Simulation summary

formula, symmetry, system, functional, remark, result, experimental value
Al5Cu4, No. 2, -, HSE06, -, "near-Fermi-level density of states (DOS, window half-width ≈ 0.2 eV) 0.248 states/eV per atom", -
Co3La2MnP4, No. 115, -, SevenNet-0 (machine-learned potential), without LO-TO splitting, highest Γ-point phonon frequency 311 cm⁻¹, -
Ni3S4Zn, No. 215, -, r2SCAN, -, bulk elastic modulus 52 GPa, -
GeRu3Si2Ta3, No. 189, -, SevenNet-0 (machine-learned potential), -, V/N 15 Å^3/atom, -
N3O3Y5, No. 25, -, SevenNet-l3i5 (machine-learned potential), without LO-TO splitting, highest Γ-point phonon frequency 695 cm⁻¹, -
BrHOSr, No. 186, -, HSE06, -, V/N 20 Å^3/atom, -
Sr2ZnH6, I4/mmm, -, HSE06, -, V/N 12 Å^3/atom, -
lead hafnate, No. 161, -, TASK, -, calculated energy gap 4.5 eV, "PbHfO3 (perovskite, Pbam): band gap 3.4 eV (optical measurement)"
Ba4I5P, No. 71, -, r2SCAN, -, formation energy from the elements -2.0 eV per atom, -
Cd4Hg2S5Se, No. 156, -, Stillinger-Weber (force field), -, bulk elastic modulus 61 GPa, -
F8NbSc, No. 38, -, rev-vdW-DF2, -, median photon energy hν for optical transitions 9.069 eV, -
BiFeO3, P4mm, -1.5% uniaxial strain along [100], SCAN, -, maximum site-projected spin moment 3.941 μB, "unstrained BiFeO3 (rhombohedrally distorted perovskite, R3c): ordered moment 4.11 μB (single crystal, for Fe)"